Simulation summary

ordered In0.875Ga0.125Se0.5S0.5 (P3m1), +0.75% uniaxial strain along [0001] by HSE06+D3 -> cell parameter a 3.909 Å, cell length c 33.99 Å, ρ_calc 4.863 g/cc, mean NN distance 2.558 Å, shortest In–neighbor distance in the first coordination shell 2.524 Å, d_max from In to its first coordination shell 2.797 Å
O4 Te3 U4 (I4/mmm), +1.5% uniaxial strain along [001] by PBEsol -> cell parameter a 3.910 Å, cell length c 27.35 Å, ρ_calc 11.11 g/cc, mean NN distance 2.533 Å, shortest U–neighbor distance in the first coordination shell 2.253 Å, d_max from U to its first coordination shell 2.358 Å [expt.: unstrained O4 Te3 U4 (I4/mmm): a = 4.01, c = 27.54 Å (single crystal, single-crystal X-ray diffraction)]